Calculated properties

Measurements on unstrained Gd2O3 (Ia-3) find a highest zone-centre phonon of 569 cm⁻¹ (powder, Raman). DFT (PBEsol) predicts that hexagonal Gd$_{2}$O$_{3}$ (uniaxial strain ε = -4.5% along [1-100]) (remark: without LO-TO splitting) has a highest optical phonon frequency at Γ of 490 cm^-1.

PET-OMat-S (machine-learned potential) gives hexagonal Ga$_{2}$ScN$_{3}$ (P6$_{3}$mc) (remark: without LO-TO splitting) a highest optical phonon frequency at Γ of 682 cm^-1.

DFT (PBE) predicts that rhombohedral GaBAsSb (R3m) (constrained to the InBAsSb lattice) (remark: without LO-TO splitting) has a highest optical phonon frequency at Γ of 518 cm^-1.

As measured, Si0.5Ge0.5 (diamond-type random alloy, Fd-3m) has a highest zone-centre phonon of 490 cm⁻¹ (film, 300 K, Raman scattering). GFN1-xTB (tight binding) gives wurtzite SiGe ((0001) plane strained biaxially by -1.6%) (remark: without LO-TO splitting) a highest optical phonon frequency at Γ of 350 cm^-1.

DFT (PBEsol) predicts that NaMgHBr2 (P2/m) (remark: without LO-TO splitting) has a highest optical phonon frequency at Γ of 1517 cm^-1.

MACE-MPA-0 (machine-learned potential) gives tetragonal TiTaRu$_{2}$ (P4/mmm) (remark: without LO-TO splitting) a highest optical phonon frequency at Γ of 269 cm^-1.

MACE-MPA-0 (machine-learned potential) predicts that HfW3Si3Ge (Pm) (remark: without LO-TO splitting) has a highest optical phonon frequency at Γ of 408 cm^-1.

SevenNet-0 (machine-learned potential) predicts that a nanosheet of ReSSe (constrained to the WSSe lattice) (remark: without LO-TO splitting) has a highest optical phonon frequency at Γ of 343 cm^-1.

In the lab, unstrained GeO2 (rutile-type, P42/mnm) shows a highest zone-centre phonon of 873 cm⁻¹ (300 K, micro-Raman spectroscopy). PET-OMat-S (machine-learned potential) gives rutile GeO$_{2}$ (shear strain of +3.38% between the [110] and [001] directions) (remark: without LO-TO splitting) a highest optical phonon frequency at Γ of 782 cm^-1.

DFT-LDA gives tetragonal CsKCdSe$_{2}$ (P-4m2) (remark: without LO-TO splitting) a highest optical phonon frequency at Γ of 156 cm^-1.

PET-OMat-S (machine-learned potential) gives tetragonal Mg$_{3}$SnS$_{2}$Te$_{2}$ (P4/mmm) (remark: without LO-TO splitting) a highest optical phonon frequency at Γ of 289 cm^-1.

r2SCAN meta-GGA gives cubic Hf$_{3}$Ag (Pm-3m) (remark: without LO-TO splitting) a highest optical phonon frequency at Γ of 157 cm^-1.

DFT (PBEsol) gives hexagonal In (P6$_{3}$/mmc) (remark: without LO-TO splitting) a highest optical phonon frequency at Γ of 117 cm^-1.

In experiments on MoSSe (P3m1), the highest zone-centre phonon is 442 cm⁻¹ (film, 1 layer, 10 K, Raman). SevenNet-0+D3(BJ) (machine-learned potential) predicts that MoSSe (P-6m2) (+1.5% biaxial strain in the (0001) plane) (remark: without LO-TO splitting) has a highest optical phonon frequency at Γ of 441 cm^-1.

In experiments on TaS2 (2H, P63/mmc), the highest zone-centre phonon is 404 cm⁻¹ (single crystal, 300 K, Raman spectroscopy). DFT-LDA gives 1T-TaS$_{2}$ (remark: without LO-TO splitting) a highest optical phonon frequency at Γ of 378 cm^-1.

In the lab, InAs (zincblende, F-43m) shows a highest zone-centre phonon of 217.4 cm⁻¹ (300 K, polarized micro-Raman). CHGNet 0.3.0 (machine-learned potential) gives cubic InAs (Pa-3) (remark: without LO-TO splitting) a highest optical phonon frequency at Γ of 156 cm^-1.